crystal	symmetry	case	experiment	functional	remark	result
AlRh2Nb	P4/mmm, #123	-	-	PBEsol+DMFT	-	largest lasting moment of a d shell in the paramagnet 0.099 μB; largest instantaneous moment of a d shell 1.716 μB; mass enhancement of the quasiparticles 1.112
ordered In0.5Al0.5P0.25As0.75	P3m1, #156	ε_biax = -2.4% in the (10-10) plane	-	DFT-PBEsol	-	lowest optical phonon at the zone centre (negative if imaginary) 36.26 cm⁻¹
BiMg4AsN6	Cm, #8	constrained to the Mg4BiSbN6 lattice	-	DFT-r2SCAN	without LO-TO splitting	highest zone-center phonon 735 cm⁻¹
Al3Ni2Y	P6/mmm, #191	constrained to the YPd2Al3 lattice	-	TPSS	-	magnetic moment 0.00 μB per atom
Ir2ZnGe	Fm-3m	-	-	MACE-MPA-0 (machine-learned potential)	-	longitudinal speed of sound in a polycrystal 4.325 km/s; transverse speed of sound in a polycrystal 1.660 km/s; elastic Debye temperature 232.3 K
ordered Al0.5Ga0.5PO4	Cm, #8	constrained to the AlGaV2O8 lattice	-	EV93	-	mean electronic relative permittivity 3.692; long-wavelength refractive index (mean over directions) 1.921
Rb2PdSe2	Immm	-	-	PBE0	-	theoretical band gap 2.47 eV
2H-AlAgO2	-	-	volume = 11.09 Å³/atom (diffraction)	PBEsol+D3(BJ)	-	volume 10.8 Å³ per atom